HSE12 predicts that RhCo5 (space group #189) (remark: doubtful: it relaxed to a cell whose proportions differ from the given one's by over 8%) has a theoretical band gap of 0.00 eV.
r2SCAN meta-GGA gives LiSb3O8 (space group #14) a formation enthalpy of -1.63 eV per atom.
r2SCAN meta-GGA gives LaRuC2 (space group #38) a D_calc of 7.201 g cm⁻³, a mean nearest-neighbour distance of 1.909 Å, an a-axis lattice constant of 4.092 Å, a lattice parameter b of 4.749 Å, a unit cell dimension c of 6.265 Å and a smallest separation between any ruthenium atom and another atom of 2.019 Å.
DFT (PBEsol) gives Al7PAs2Sb4 (space group R3m) a volume per atom of 26.1 A^3/atom.
DFT (PBEsol) gives GdSc2ZnN (space group #123) (at 10 GPa) a volume per atom of 16.7 A^3/atom.
TPSS predicts that MoCo (space group #221) (remark: not the ground state) has a total magnetic moment per atom of 1.11 μ_B/atom.
DFT (PBEsol) predicts that Rh3Cu7 (space group #8) has a mean bond length between the Rh site and its 12 nearest neighbours of 2.607 Å.
mBEEF predicts that SrMg2As2O8 (space group R-3) (remark: doubtful) has a m_h* (harmonic average over directions) of 3.289 m₀.
MS0 gives NiAu4 (space group #71) (on the lattice of PdAu4) a density of states within about 0.2 eV of the Fermi energy of 0.738 states/eV per atom.
r2SCAN meta-GGA gives GeSi3C3 (space group #160) a theoretical band gap of 0.00 eV.
PET-OMat-S (machine-learned potential) gives Ti4CoAl3 (space group #8) a formation enthalpy of -0.26 eV per atom.
r2SCAN meta-GGA gives HfPd2Te3Se3 (space group #156) a formation enthalpy of -0.62 eV per atom.
BLYP predicts that CsIO3 (space group #160) (-1.6% biaxial strain in the (0001) plane) has a volume per atom of 22.7 A^3/atom. Experimentally, unstrained CsIO3 (R3m) has a volume of 20.37 Å³/atom (296 K, diffraction).
PET-OMat-S (machine-learned potential) predicts that TiV4Cr (space group F-43m) has a shear modulus (VRH average) of 37.99 GPa, a Young's modulus E in the Hill approximation of 105.6 GPa, a C11 of 203.7 GPa, a C12 of 136.3 GPa, a C44 of 41.16 GPa and a ν_H of 0.389.
DD-r2SCANH gives SrAg2Se2 (space group #15) a theoretical lowest direct band-gap energy E_dir of 1.716 eV.
r2SCAN meta-GGA predicts that Ti2Nb2B3 (space group R-3m) has a theoretical band gap of 0.00 eV.
r2SCAN+rVV10+SOC gives In4AuSb5 (space group #166) (remark: doubtful) a density of states within about 0.2 eV of the Fermi energy of 0.475 states/eV per atom.
r2SCAN meta-GGA predicts that RhCoRu2Ni2 (space group Cm) (remark: doubtful) has a volume per atom of 12.3 A^3/atom.
TM predicts that Pt6ZnSb (space group #123) (-2.4% biaxial strain in the (001) plane) has a density of states within about 0.2 eV of the Fermi energy of 0.524 states/eV per atom.
DFT (PBEsol) gives Na2NiO2 (space group #71) (-1.5% biaxial strain in the (100) plane, other dimensions held) a m_h* (harmonic average over directions) of 3.431 m₀, a strain energy E_s of 3.466 meV per atom and an avg. in-plane stress (+ = tension) of -2.878 GPa.
r2SCAN meta-GGA predicts that GaAl4P2As3 (space group R3m) (+1.8% shear strain between [11-20] and [0001]) (remark: doubtful) has an electron band mass of 0.34 m₀.
DFT (PBEsol) predicts that beta-brass (CuZn) (+1.5% biaxial strain in the (111) plane, other dimensions held) has a mean nearest-neighbour distance of 2.523 Å, a minimum first-shell coordination distance d_min of Cu of 2.523 Å and a distance from Cu to its farthest first-shell neighbor of 2.557 Å.
revTPSS predicts that HfRuGe (space group #187) has a volume per atom of 16.2 A^3/atom.
DFT (PBEsol) predicts that Cu2Ag (space group #139) (on the lattice of Pd2Ag) has a mean nearest-neighbour distance of 2.654 Å and a mean bond length between the Cu site and its 12 nearest neighbours of 2.749 Å.
r2SCAN+D3(BJ)-ATM predicts that C4H12F4O2Se2Sn2 (space group #2) (-2.4% uniaxial strain along [100]) has an electron band mass of 1.41 m₀.
rigid-ion Morse (force field) predicts that BaZrO3 (space group #140) (+6.75% shear strain between [110] and [001]) (remark: doubtful) has a strain energy E_s of 17.53 meV per atom and a shear stress σ_s of 5.664 GPa.
WC gives Al8As7Sb (space group #146) (remark: doubtful: the gap is so narrow that the bands may be crossed or inverted) a theoretical band gap of 0.14 eV.
r2SCAN meta-GGA predicts that stannite-type Cu2ZnSnSe4 (+2.25% shear strain between [110] and [001]) has a strain energy E_s of 1.357 meV per atom and a shear stress σ_s of 0.832 GPa.
r2SCAN meta-GGA predicts that Co2MnPd (space group #129) has a total magnetic moment per atom of 1.88 μ_B/atom.
EAM (force field) predicts that cubic Laves phase ZrNi2 has a volume per atom of 13.4 A^3/atom. Experimentally, it has a volume of 13.78 Å³/atom (diffraction).
r2SCAN meta-GGA predicts that In3Al2AsSb4 (space group #44) (on the lattice of In3Ga2AsSb4) has a theoretical band gap of 0.56 eV.
DFT (PBEsol) predicts that CuBiO2 (space group Immm) has an energy difference ΔE with respect to the Pma2 phase of -157.8 meV per atom.